Q: What does r2SCAN+rVV10 give for CuInBr4 [P-42c]?
A: The volume is 29.6 Å³/atom.

Task: estimate the r2SCAN+rVV10 result for ordered BaMg0.5Zn0.5S2 [Cm].
Answer: volume 25.2 Å³/atom

Task: estimate the DFT-r2SCAN result for NaPbScS3 [Imm2].
Answer: volume 22.6 Å³/atom

Q: What does DFT-PBE give for LuAuSe2 [Pnnm]?
A: The volume is 25.0 Å³/atom.

Q: What does DFT (LDA) give for Nb6RuPd [Pm-3]?
A: The volume is 16.4 Å³/atom.

Q: What does DFT-r2SCAN give for TiAs [P63/mmc]?
A: The volume is 17.3 Å³/atom.

Q: What does DFT-HSE06 give for LiLaO(OH)2 [Fmmm]?
A: The volume is 12.1 Å³/atom.

As measured, NH4F (P63mc) has a volume of 10.17 Å³/atom (diffraction).
Q: What does optB86b-vdW give for NH4F [P63mc]?
A: The volume is 10.2 Å³/atom.

Q: What does r2SCAN+rVV10 give for Cs2Cu2TiTe4 [C222]?
A: The volume is 31.9 Å³/atom.

Q: What does DFT-r2SCAN give for CuBeP [P4/nmm]?
A: The volume is 12.5 Å³/atom.

Q: What does r2SCAN+rVV10 give for 3R-MoSe2 [R3m]?
A: The volume is 20.6 Å³/atom.

When MgAlBO4 (Pnma) is measured, the volume is 8.66 Å³/atom (diffraction).
Task: estimate the DFT-r2SCAN result for MgAlBO4 [Pnma].
Answer: volume 8.6 Å³/atom

Q: What does DFT-r2SCAN give for CuScIn2Cl6 [Fm-3m]?
A: The volume is 24.8 Å³/atom.

Q: What does r2SCAN+rVV10 give for RbBiCl2F2 [Cmcm]?
A: The volume is 22.7 Å³/atom.

Task: estimate the DFT-r2SCAN result for SrCdSbH [P3m1].
Answer: volume 24.1 Å³/atom

Task: estimate the r2SCAN+rVV10 result for CsBrO3 [R3m].
Answer: volume 19.2 Å³/atom

Task: estimate the r2SCAN+rVV10 result for Cs2SiAsP [C2/m].
Answer: volume 33.5 Å³/atom

Task: estimate the r2SCAN+rVV10 result for Th3B2C3 [P2/m].
Answer: volume 16.0 Å³/atom

Task: estimate the r2SCAN+rVV10 result for HoCuSb2 [P4/nmm].
Answer: volume 22.2 Å³/atom

Task: estimate the DFT-r2SCAN result for Ba2CaMgPb2 [P-4m2].
Answer: volume 36.8 Å³/atom

Task: estimate the r2SCAN+rVV10 result for AuAlSi [F-43m].
Answer: volume 17.6 Å³/atom

Q: What does DFT-r2SCAN give for LaPt4Ge12 [Im-3]?
A: The volume is 19.1 Å³/atom.

Task: estimate the DFT-r2SCAN result for Li2IrN [P4/mmm].
Answer: volume 16.2 Å³/atom

When TlBe2(BO3)F2 (R32) is measured, the volume is 12.60 Å³/atom (293 K, diffraction).
Q: What does DFT-r2SCAN give for TlBe2(BO3)F2 [R32]?
A: The volume is 12.4 Å³/atom.

Task: estimate the DFT-r2SCAN result for Mo2GaAlB2 [Amm2].
Answer: volume 11.5 Å³/atom

Task: estimate the r2SCAN+rVV10 result for TaNb2Te4 [P21/m].
Answer: volume 25.9 Å³/atom

Task: estimate the r2SCAN+rVV10 result for SiHCl [Pnma].
Answer: volume 21.5 Å³/atom

Task: estimate the DFT-r2SCAN result for MgZn2N2 [P-3m1].
Answer: volume 10.9 Å³/atom

Task: estimate the r2SCAN+rVV10 result for SrS7O22 [P1].
Answer: volume 14.4 Å³/atom

Task: estimate the r2SCAN+rVV10 result for Ca3Ru(CN)4 [P-1].
Answer: volume 14.9 Å³/atom

Q: What does r2SCAN+rVV10 give for KAlHF3 [Cm]?
A: The volume is 13.2 Å³/atom.

Task: estimate the r2SCAN+rVV10 result for Cu2HgSiTe4 [P-42m].
Answer: volume 27.7 Å³/atom